| compound | symmetry | system | method | remark | result | experimental value |
|---|---|---|---|---|---|---|
| Sc5Ag4Tl | P4/mmm | - | PET-OMat-S (machine-learned potential) | - | elastic stiffness constant C44 42.35 GPa; polycrystalline Poisson's ratio ν (Hill average) 0.344; longitudinal sound velocity vl (polycrystalline) 3.993 km/s; transverse wave speed cT in a polycrystalline solid 1.945 km/s; Debye temperature from elastic wave velocities 236.0 K | - |
| Mn3ZnSeTe3 | P3m1 | - | DFT-LDA | - | electronic DOS in a window of about ±0.2 eV centered on the Fermi energy 0.573 states/eV per atom; electron spin polarization in an energy window around EF -74.37 %; maximum local spin moment 4.263 μ_B | - |
| Rh8Ge | I4/mmm | +3% biaxial strain parallel to (110), zero out-of-plane strain | HISS | - | electronic DOS in a window of about ±0.2 eV centered on the Fermi energy 0.868 states/eV per atom | - |
| InSeBr | P3m1 | - | r2SCAN+D3(BJ) | doubtful | directional harmonic mean hole mass ⟨1/mh*⟩⁻¹ 0.506 m₀ | - |
| W2B | I4/mcm | [001]–[100] shear strain: +1.8% | DFT (PBEsol) | - | electronic DOS in a window of about ±0.2 eV centered on the Fermi energy 0.573 states/eV per atom; energy relative to the unstrained structure 2.012 meV/atom; shear stress 2.944 GPa | - |
| Nb4VRh5 | P4/mmm | (001)-plane biaxial strain: +0.75% | PET-OMat-S (machine-learned potential) | - | volume 15.7 Å^3/atom | - |
| BaGa2B2O7 | R32 | - | N12 | - | me* 0.62 m₀ | - |
| Sc2ZnAl | P4/mmm | - | r2SCAN meta-GGA | - | volume 18.9 Å^3/atom | - |
| HfGeSi2O8 | Pm | - | MACE-MPA-0 (machine-learned potential) | - | bulk modulus 239 GPa | - |
| C7H7NO3Se | P-1 | - | rVV10 | - | isotropic shear modulus μ (Hill approximation) 4.85 GPa; Hill-averaged Young's modulus 13.28 GPa; polycrystalline Poisson's ratio ν (Hill average) 0.369 | - |
| CrPd5Cu2 | I4/mmm | - | DFT-LDA | not the ground state | electronic DOS in a window of about ±0.2 eV centered on the Fermi energy 1.104 states/eV per atom; electron spin polarization in an energy window around EF 45.41 %; maximum local spin moment 2.785 μ_B | - |
| C5H4Br2OS2 | C2/c | - | rVV10 | doubtful: the result may have an error that comes from the set-up or the analysis | me* 1.46 m₀ | - |
| Li2FeBr5 | Cm | - | DFT (PBEsol) | - | ΔEf -1.07 eV per atom | - |
| monoclinic VTe2 | - | (010)-plane biaxial strain: -1% | PBEsol+DMFT | - | largest paramagnetic-state d-shell local moment at long times 0.866 μ_B; largest unscreened (instantaneous) d-shell local moment 2.096 μ_B; QP mass enhancement 1.609 | - |
| K2AuCuSe2 | C2/m | (010)-plane biaxial strain: +0.75% | HSE06 hybrid DFT | - | a-axis lattice constant 15.13 angstrom; unit-cell parameter b 4.887 angstrom; lattice parameter c 5.320 angstrom; volumetric mass density 4.194 g/cm^3; mean nearest-neighbor separation 2.675 angstrom; shortest K–neighbor distance in the first coordination shell 3.360 angstrom | - |
| MoFe3B4 | Cc | - | DFT (PBEsol) | - | calculated band-gap energy 0.00 eV | - |
| La6In2N | Fm-3m | - | v2-sregTM | - | electronic DOS in a window of about ±0.2 eV centered on the Fermi energy 0.899 states/eV per atom | - |
| Pb3Cd2Se5 | R-3m | - | TM | doubtful: it includes the strain energy of another functional's geometry | ΔEf -0.53 eV per atom | - |
| Ti2Pt3Ni3 | Pmmm | under uniaxial strain of -0.5% in the [010] direction | r2SCAN meta-GGA | - | largest Pt–ligand distance in the first coordination shell 2.726 angstrom; average Poisson strain 0.171 % | - |
| Ti4IrCo | P4/mmm | [100]–[001] shear strain: +3.6% | vdW-DF | - | magnetization M 0.03 μB per atom | - |
| CrCo2PtN | P4/mmm | - | DFT-LDA | - | magnetization M 0.30 μB per atom | - |
| Ru2CoNi2Al3 | R3m | +1% uniaxial strain along [1-100] | HSE06 hybrid DFT | - | calculated band-gap energy 0.00 eV | - |
| NbCoCu4 | F-43m | - | r2SCAN meta-GGA | - | polycrystalline Poisson's ratio ν (Hill average) 0.333; longitudinal sound velocity vl (polycrystalline) 5.664 km/s; transverse wave speed cT in a polycrystalline solid 2.837 km/s; Debye temperature from elastic wave velocities 410.9 K | - |
| 51R-SiC | R3m | under uniaxial strain of +2.4% in the [0001] direction | Tersoff (force field) | - | volume 10.3 Å^3/atom | unstrained SiC (51-layer polytype, R3m): volume 10.34 Å³/atom (diffraction) |